First-principles data

| crystal | space group | system | theory | result | experiment |
|---|---|---|---|---|---|
| TiHfSe4 | - | nanosheet | hybrid DFT (HSE06) | calculated Eg 0.69 eV | - |
| L10 PtCo | No. 123 | - | DFT (PBE) | magnetic moment 1.13 μB per atom | net moment 1.2 μB/atom |
| Cu4PAs | P4mm | - | DFT (PBEsol) | formation energy from the elements -0.02 eV per atom | - |
| PtSnS4 | - | nanosheet, uniaxial strain εxx = +1%, x ∥ shortest lattice vector | BLYP | EA 4.80 eV | - |
| titanium orthosilicate | No. 65 | ε_biax = -3% in the (001) plane | PET-MAD-S 1.6 (machine-learned potential) | volume 8.7 Å³/atom | - |
| MoCo3Cu2O8 | No. 166 | - | PBE+U | formation energy from the elements -1.34 eV per atom | - |
| Al5AgTi2 | No. 3 | - | PET-OMat-S (machine-learned potential) | lowest optical phonon frequency at Γ (imaginary shown as negative) 54.10 cm⁻¹ | - |
| Li2Na3F5 | No. 166 | uniaxial strain ε = +4.5% along [0001] | TPSS | calculated Eg 7.01 eV | - |